Ba3Zn3AsPTeO14 (P3) by PBEsol+D3(BJ) (remark: doubtful: it includes the strain energy of another functional's geometry) → formation energy per atom -2.10 eV/atom
MnP-type PtSi by GGA-PBEsol (remark: doubtful: it includes the strain energy of another functional's geometry) → formation energy per atom -0.72 eV/atom [experimental value: formation enthalpy -120 kJ/mol (298.15 K)]